Computed values

When TiAu2 (space group I4/mmm) (+1.6% biaxial strain in the (001) plane) is calculated with PBEsol, the a is 3.468 Å, the lattice parameter c is 8.356 Å, the density ρ is 14.60 g/cm³, the average nearest-neighbor distance ⟨d_NN⟩ is 2.779 Å and the perpendicular strain ε_⊥ along the (001) normal is -1.193 %. In experiments on unstrained TiAu2 (I4/mmm), a = 3.43 Å.

When W2SeTe3 (space group P3m1) (P3m1 order with 7% unlike pairs) is calculated with rev-vdW-DF2, the a is 3.475 Å, the lattice parameter c is 13.86 Å, the density ρ is 9.502 g/cm³ and the average nearest-neighbor distance ⟨d_NN⟩ is 2.677 Å.

We ran r²SCAN+D3(BJ) on beta-bismuth monoiodide and found that its CBM effective mass is 0.20 m_e. As measured, it has an electron mass of 0.15 m_e (2.6e+18 carriers per cm³, in the basal plane, Shubnikov-de Haas cyclotron mass).

We ran PBEsol on trigonal ordered Ga₀.₂₅In₀.₇₅N (space group P3m1) and found that its volume per atom is 14.5 Å³ per atom.

When hcp aluminum is calculated with PET-OMAD-S (machine-learned potential), the minimum optical phonon frequency ω_min at the Γ point (imaginary modes negative) is 145.4 cm-1.

We ran PBEsol on tetragonal ordered Ge₀.₅Si₀.₅O₂ (space group I4₁md) ((001) in-plane biaxial strain of -0.5%) and found that its volume per atom is 8.6 Å³ per atom.

When fcc copper ((001) in-plane biaxial strain of +1.6%) is calculated with MEAM (force field), the total energy per atom referenced to zero strain is 2.158 meV/atom and the average in-plane stress (σ_xx + σ_yy)/2 (tensile > 0) is 1.775 GPa.

We ran r²SCAN on tetragonal tantalum phosphide (space group I4₁md) (ε_[100] = -0.8%, uniaxial) and found that its total energy per atom referenced to zero strain is 0.739 meV/atom and its uniaxial stress (tension positive) is -2.163 GPa.

We ran GFN1-xTB (tight binding) on 2H-gallium(III) arsenide (remark: without LO-TO splitting) and found that its highest-frequency Γ mode without LO–TO splitting is 216 cm-1. In the lab, GaAs (P63mc) shows a highest zone-centre phonon of 267 cm⁻¹ (nanostructure, Raman scattering at room temperature).

We ran LDA on GaAl5PAs5 (space group Cm) (on the lattice of InAl5PAs5) and found that its theoretical minimum direct band gap is 1.309 eV.

When trigonal ordered Ga₀.₅Al₀.₅N (space group P3m1) (lattice parameters set to InAlN₂ values) is calculated with PBEsol, the average nearest-neighbor distance ⟨d_NN⟩ is 2.018 Å and the mean distance d_avg of the 4 nearest atoms from the Ga site is 2.052 Å.

We ran PET-OMat-S (machine-learned potential) on orthorhombic FeRh (space group Cmmm) and found that its formation energy per atom is 0.09 eV/atom.